formula	symmetry	system	functional	computed E_g^dir [eV]	experiment
GaAl5N6	P31m	-	HSE06@PBE	5.119	-
ordered Hf0.5Zr0.5O2(100) surface	P2_1	15.3 Å thick layer	DFT (PBE)	3.508	-
ordered WS1.5Se0.5	Pm	2D sheet, 2-layer stack	HSE06@PBE	2.024	-
Al3GaIn2P3As3(010) surface	Cm	12.1 Å thick layer	WC	1.439	-
ordered In0.5Al0.5As0.5Sb0.5(11-20) surface	P3m1	10.8 Å thick layer	HSE06 hybrid DFT	1.571	-
ordered In0.6Al0.4As0.8Sb0.2	Cm	-	HSE06+D3(BJ)	1.173	-
ordered Sc0.25In0.25Al0.5N(11-20) surface	P3m1	5.0 Å thick layer	B3LYP	2.640	-
marcasite-type RuTe2	Pnnm	-	DFT (PBE)	1.050	-
ordered Mg0.5Hg0.5S(11-20) surface	R3m	6.1 Å thick layer	PBEsol+D3(BJ)	1.965	-
CdCl2	R-3m	sheet, 3 layers	DFT (PBE)	3.653	bulk CdCl2 (R-3m): band gap 6.4 eV (single crystal, near-normal-incidence reflectance)
ZnCd2Te3(11-20) surface	P3m1	6.9 Å thick layer	HSE06@PBE	2.199	-
3R-tungsten disulphide	-	-	GLLB-SC	2.274	smallest direct gap 2.06 eV (3R, 77 K, A exciton transition energy, exciton binding not added)